DFT results

Crystal, Symmetry, Case, Theory, Remark, Result, observed
tetradymite-type Sb2SeTe2, -, -, HSEsol, "doubtful: the step to a band edge, which was taken from another method's bands, may not hold here", theoretical E_g 0.0 eV, "band gap 0.34 eV (296 K, optical transmission)"
W3Si2Ge4, Fmm2, -, SevenNet-l3i5 (machine-learned potential), -, formation energy from the elements -0.1 eV per atom, -
GeCSi6O16, P-4, -, DFT (PBEsol), doubtful, directionally averaged hole effective mass (harmonic mean) 7.356 mₑ, -
ordered Ta0.5Nb0.5WSi4, P-1, -, DFT (PBEsol), -, formation energy from the elements -0.5 eV per atom, -
CaNi2Si, P63/mmc, "(10-10) surface plane, 3.4 Å film", DFT-LDA, doubtful: it includes the strain energy of another functional's geometry, specific surface energy 2.0 J m⁻², -
Sc3In2GaN6, C2/m, "(100) surface plane, 14.5 Å film", r2SCAN meta-GGA, doubtful: so small a gap may close between the k-points, theoretical E_g 0.1 eV, -
ordered Sn0.25Ge0.75, P3m1, "V_Ge^0 defect (site 5 of 6), 32-atom cell, Ge-rich", vdW-DF-cx, doubtful: it includes the strain energy of another functional's geometry, formation energy E_f 1.4 eV, -
In2AlPAs2, Cm, -, DFT (PBE), -, isotropic aggregate V_P 4.670 km s⁻¹; S-wave velocity of the polycrystalline material 2.622 km s⁻¹; elastic Debye temperature θ_D 292.0 K, -
Ge5C, P-62m, "As substituting for C, 25% As", DFT (PBE), -, lattice constant a 6.728 angstrom; lattice parameter c 6.291 angstrom; average distance from the impurity site to its closest neighbour 2.022 angstrom; relative change in volume per atom 6.834 %, -
Cd2PI, P3m1, "(11-20) surface plane, 4.3 Å film", PBEsol+D3, -, E_vac − E_VBM 5.7 eV, -
hafnium oxide (HfO2), P42/nmc, "(100) surface plane, 8.9 Å film", DFT (PBEsol), -, mean NN distance 2.042 angstrom; slab thickness d between the centres of the outermost atoms 7.245 angstrom; minimum atomic pair distance r_min 1.998 angstrom, -
ordered Cd0.5Zn0.5Se0.5Te0.5, R3m, -, PET-OMat-S (machine-learned potential), -, formation energy from the elements -0.5 eV per atom, -
Sn3GeSi8, P1, -, PET-OMat-S (machine-learned potential), -, B_0 67 GPa, -
tetragonal SrTiO3, I4/mcm, -, r2SCAN meta-GGA, -, calculated density 5.087 g/cc; mean NN distance 2.103 angstrom; lattice constant a 5.528 angstrom; lattice parameter c 7.840 angstrom; mean interatomic distance between strontium and its 8 nearest neighbouring atoms 2.721 angstrom, "a = 5.51, c = 7.798 Å (tetragonal, below 105 K); SrTiO3 (Pm-3m): density 5.13 g/cm³ (specific gravity)"
rutile magnesium fluoride, P42/mnm, "V_Mg^0 defect, 24-atom cell, Mg-rich", r²SCAN+rVV10, doubtful: it includes the strain energy of another functional's geometry, formation energy E_f 14.1 eV, -
YAl3N4, P3m1, "C_N defect (site 2 of 4), 1 in 16", r2SCAN meta-GGA, doubtful: it includes the strain energy of another functional's geometry, energy of substitution 4.6 eV, -
calcite-type indium borate, -, -, PBE0, -, theoretical maximum bandgap in the neighbourhood of the Fermi energy 5.472 eV; theoretical energy gap between occupied and unoccupied states 5.472 eV, "band gap 5.3 eV (calcite type, powder)"
ordered CuIn0.25Ga0.25Al0.5O2, P2/m, -, DFT (PBE), -, calculated density 5.583 g/cc; mean NN distance 1.907 angstrom; lattice constant a 5.313 angstrom; cell length b 3.020 angstrom; lattice parameter c 11.51 angstrom; β (conventional cell) 90.28 deg, -
2H-TaS2, P63/mmc, "sheet, 2 layers", rev-vdW-DF2, -, energy of cleavage 0.4 J m⁻², -
W2MoSi6, C2/m, -, DFT (PBE), -, lattice constant a 12.04 angstrom; cell length b 4.561 angstrom; lattice parameter c 4.545 angstrom; calculated density 8.559 g/cc; mean NN distance 2.605 angstrom; β (conventional cell) 100.7 deg, -
TiPtSi, Pnma, -, DFT (PBE), -, lattice constant a 6.374 angstrom; cell length b 3.816 angstrom; lattice parameter c 7.397 angstrom, "a = 6.335, b = 3.801, c = 7.336 Å (powder XRD, on the paper's own axes)"
ordered Cs0.25K0.75Cl, Pm-3m, "V_Cl^0 defect (next to 6 K), 32-atom cell", DFT (PBE), -, average outward breathing displacement of the defect's nearest neighbours 0.084 angstrom; maximum atomic displacement in the host lattice 0.084 angstrom, -
WSTe, P63mc, "two-dimensional crystal, 1 layer", r²SCAN+rVV10, doubtful, CBM depth below vacuum 3.0 eV, -
CrNbS4, P-6m2, "Co_Cr defect, 1 in 4", DFT-LDA, doubtful, energy of substitution 1.9 eV, -